r2SCAN+rVV10 predicts that CuBi2F8 in C2/m has a magnetic moment of 0.09 μB per atom. DFT (LDA) predicts that BSeCl in Amm2 ([010] axis strained uniaxially by -1%) (remark: without LO-TO splitting) has a top zone-centre optical mode of 988 cm^-1. hybrid DFT (HSE06) predicts that Ru2PtPd in P4/mmm (lattice parameters set to Fe2PtPd values) has a min. optical phonon freq. at Γ (imag. as negative) of 91.50 cm^-1. BEEF-vdW predicts that HfMoS3Te in P3m1 has an E_form of -0.85 eV per atom. EAM (force field) gives TiMo5 in P4/mmm a V/N of 15.8 A^3/atom. TM gives Y3Sc2InN6 in C2/m (remark: doubtful) an electron band mass of 0.31 m_e. DFT (LDA) gives Sc3PdN in I4/mcm a density of electronic states g(E) within roughly 0.2 eV on either side of the Fermi level of 1.101 states/eV per atom. rev-vdW-DF2 gives Ca2CuAuZn4Sn2 in Amm2 a density of electronic states g(E) within roughly 0.4 eV on either side of the Fermi level of 0.444 states/eV per atom and an E_mix (ref. CaAuZn2Sn and CaCuZn2Sn, both I4mm) of -1.235 meV per atom. PBE0 gives Mg2ZnO3 in I4/mmm a calculated Eg of 4.99 eV. WC predicts that CaZnSe2 in R-3m has a V/N of 22.0 A^3/atom. DFT (r2SCAN) predicts that Ca2AuO2Br in R-3m (remark: doubtful) has a directionally averaged hole effective mass (harmonic mean) of 7.329 m_e. rVV10 gives HfAg2Zn in Fm-3m a second-order elastic constant C44 of 54.09 GPa and a Poisson's ratio (Voigt–Reuss–Hill average) of 0.415. MACE-MPA-0 (machine-learned potential) predicts that In2Al4N3As3 in P3m1 has a Voigt–Reuss–Hill shear modulus of 29.75 GPa, a Hill-averaged Young's modulus of 80.30 GPa, a second-order elastic constant C11 of 120.5 GPa, a second-order elastic constant C12 of 71.10 GPa, a second-order elastic constant C13 of 67.16 GPa and a second-order elastic constant C33 of 153.1 GPa. PET-OMAD-S (machine-learned potential) gives aluminum arsenate in F-43m a V/N of 20.6 A^3/atom. In the lab, AlAsO4 (P3121) shows a volume of 13.61 Å³/atom (173 K, diffraction). HISS+SOC predicts that Cu3Sn2 in C2/m has a density of electronic states g(E) within roughly 0.2 eV on either side of the Fermi level of 0.237 states/eV per atom. DFT (r2SCAN) gives Cd3ZnO4 in P-43m (+0.5% (110) biaxial strain) a calculated min. direct gap of 0.191 eV. Measurements on unstrained Cd3ZnO4 (alloy, Fm-3m) find an optical gap of 2.8 eV. DFT (r2SCAN) predicts that ZnZrF6 in R-3 has a V/N of 16.2 A^3/atom. B3LYP gives Li2InGaSe4 in I-4 (at 4.5 gigapascals) a calculated min. direct gap of 3.288 eV. BLYP gives NaIrTe2 in R3m a directionally averaged hole effective mass (harmonic mean) of 0.668 m_e. DFT (LDA) predicts that RePtMo2S8 in P-6m2 (remark: doubtful: it includes the strain energy of another functional's geometry) has an E_form of -0.57 eV per atom. rVV10 predicts that HfPtSe3Te in P3m1 has an E_form of -0.78 eV per atom. DFT (LDA) gives yttrium dialuminide in P6/mmm (-2% (0001) biaxial strain) a min. optical phonon freq. at Γ (imag. as negative) of 147.2 cm^-1. PET-OMAD-S (machine-learned potential) gives Sr2CuO2I in R-3m a Voigt–Reuss–Hill shear modulus of 17.36 GPa, a Hill-averaged Young's modulus of 46.21 GPa, a second-order elastic constant C11 of 77.20 GPa, a second-order elastic constant C12 of 35.59 GPa, a second-order elastic constant C13 of 27.92 GPa and a second-order elastic constant C33 of 73.98 GPa. DFT (LDA) predicts that TiMnNiAl in F-43m has a V/N of 11.9 A^3/atom.